DFT (PBEsol) gives Zr2VN3 (P-3m1) (remark: doubtful) an atomic volume of 10.7 Å^3/atom.
WC predicts that Hf2ZrNbN4 (I-4m2) has an atomic volume of 11.4 Å^3/atom.
PET-MAD-S 1.6+D3(BJ) (machine-learned potential) gives NaCl-type SrS (biaxially strained by +3% in the (111) plane) an atomic volume of 28.1 Å^3/atom. In experiments on unstrained SrS (Fm-3m), the volume is 27.14 Å³/atom (diffraction).
DFT (PBEsol) predicts that half-Heusler ScPtSb (F-43m) has an atomic volume of 21.0 Å^3/atom.
r2SCAN+rVV10 gives diamond cubic Si (Fd$\bar{3}$m) (at a pressure of 8 GPa) an atomic volume of 18.7 Å^3/atom. In the lab, Si (Fd-3m) at ambient pressure shows a volume of 20.02 Å³/atom (diffraction).
DFT (PBE) predicts that AlB2-type TiB$_2$ (biaxially strained by +1% in the (0001) plane) has an atomic volume of 8.7 Å^3/atom. Experimentally, unstrained TiB2 (P6/mmm) has a volume of 8.55 Å³/atom (diffraction).
DFT (PBE) predicts that rocksalt YSe (biaxially strained by +2% in the (001) plane) has an atomic volume of 24.8 Å^3/atom. Measurements on unstrained YSe (Fm-3m) find a volume of 23.19 Å³/atom (diffraction).
SCAN gives NaCl-type BaSe an atomic volume of 36.8 Å^3/atom. As measured, it has a volume of 35.94 Å³/atom (diffraction).
r2SCAN meta-GGA gives cubic ordered Ti$_{0.5}$Zr$_{0.5}$Ni (Fm$\bar{3}$m) an atomic volume of 14.9 Å^3/atom.
DFT-LDA gives D022 TiAl$_3$ an atomic volume of 15.2 Å^3/atom.
DFT (PBEsol) predicts that ullmannite-type PdSbS has an atomic volume of 19.5 Å^3/atom.
DFT (PBEsol) predicts that rhombohedral LaAlO3 (R-3c) (at 9 GPa) has an atomic volume of 10.3 Å^3/atom. When LaAlO3 (R-3c) at ambient pressure is measured, the volume is 11.05 Å³/atom (diffraction).